First-principles data

Q: What does r²SCAN give for cadmium iron molybdenum oxide (CdFeMo2O8) (space group No. 82)?
A: The magnetization M is 0.00 μB/atom.

Task: estimate the HSE result for LuNiO3 (lutetium nickelate) (space group No. 14).
Answer: volume 10.3 Å³/atom
Measurements on it find a volume of 10.31 Å³/atom (diffraction).

Task: estimate the HSE result for Tl2Hg3Se4 (space group Pnna).
Answer: calculated VBM–CBM gap 1.10 eV
Experiment gives Tl2Hg3Se4 (C2/c) an optical gap of 1.57 eV (at an unstated temperature).

Task: estimate the r2SCAN+U result for Mn7O4F6 (space group No. 119).
Answer: density 4.45 g/cm3 and energy above the convex hull of competing phases 58 meV/atom

Q: What does r²SCAN give for Os3Sb2As4 (space group No. 2) (NM calculation)?
A: The formation energy from the elements is -0.16 eV atom⁻¹.

Q: What does r²SCAN give for LaRhPtAl (space group Cmcm)?
A: The calculated VBM–CBM gap is 0.00 eV.

Task: estimate the r²SCAN result for Ca2BN2F (space group Pnma).
Answer: calculated Eg^dir 3.44 eV

Q: What does r2SCANh give for Sr2MgGe2O7 (space group P-421m)?
A: The calculated Eg^dir is 5.41 eV, the density is 4.29 g/cm3 and the energy above the convex hull of competing phases is -10 meV/atom.